Calculated properties

We ran r2SCAN+rVV10 on GeSbAsSe₅ (C2) and found that its cell volume per atom is 27.5 A^3/atom.

When MnV11N6 (Cm) is calculated with DFT-r2SCAN, the cell volume per atom is 10.4 A^3/atom.

When NiGe₃ (C2/m) is calculated with DFT-r2SCAN, the cell volume per atom is 17.8 A^3/atom.

We ran DFT-r2SCAN on ZnMo2O5 (Immm) and found that its cell volume per atom is 9.7 A^3/atom.

We ran r2SCAN+rVV10 on Hg5GaP2O (P-1) and found that its cell volume per atom is 22.9 A^3/atom.

When ordered Zr₀.₅Ti₀.₅Mn₂ (P6₃mc) is calculated with DFT-PBEsol, the cell volume per atom is 13.0 A^3/atom.

When Cu₂GeSb₂S₆ (P-42m) is calculated with optB86b-vdW, the cell volume per atom is 23.6 A^3/atom.

We ran DFT-r2SCAN on YSi₂N₃ (P-31m) and found that its cell volume per atom is 12.7 A^3/atom.

We ran DFT-r2SCAN on Li₇O₃ (Pmmn) and found that its cell volume per atom is 9.6 A^3/atom.

When Ga₂O(CN₂)₂ (Cm) is calculated with r2SCAN+rVV10, the cell volume per atom is 14.1 A^3/atom.

When In3WN5 (P-1) is calculated with DFT-r2SCAN, the cell volume per atom is 17.0 A^3/atom.

We ran r2SCAN+U on LiCoBr2F (C2/m) and found that its cell volume per atom is 19.5 A^3/atom.

When GeTeSe (P2₁/m) is calculated with rev-vdW-DF2, the cell volume per atom is 27.1 A^3/atom.

When Ba₂Mn₂ZnAs₂Te₂ (P-4m2) is calculated with r2SCAN+rVV10, the cell volume per atom is 27.1 A^3/atom.

When NaMg4 (Pbcm) is calculated with DFT-r2SCAN, the cell volume per atom is 25.5 A^3/atom.

As measured, Ba3(AsO4)2 (R-3m) has a volume of 15.63 Å³/atom (diffraction). When barium arsenate (R-3m) is calculated with DFT-HSE06, the cell volume per atom is 15.9 A^3/atom.

We ran DFT-r2SCAN on Rh(BF₄)F₂ (P2₁/c) and found that its cell volume per atom is 11.6 A^3/atom.

We ran DFT-r2SCAN on Co₂Be (I4/mcm) and found that its cell volume per atom is 9.4 A^3/atom.

When Ba₂Sr₂MnFeTa₂O₁₂ (P-4m2) is calculated with DFT-r2SCAN, the cell volume per atom is 13.0 A^3/atom.

When SrMnO₂(SO₄) (P2₁/c) is calculated with r2SCAN+U, the cell volume per atom is 12.7 A^3/atom.

When Ba2GaSe3 (P-1) is calculated with DFT-r2SCAN, the cell volume per atom is 36.0 A^3/atom.

We ran r2SCAN+rVV10 on MgScSbO₅ (P2₁/c) and found that its cell volume per atom is 11.4 A^3/atom.

When RuSiO5 (P2) is calculated with r2SCAN+U, the cell volume per atom is 12.0 A^3/atom.

We ran DFT-r2SCAN on TaSiN₃ (Cc) and found that its cell volume per atom is 11.8 A^3/atom.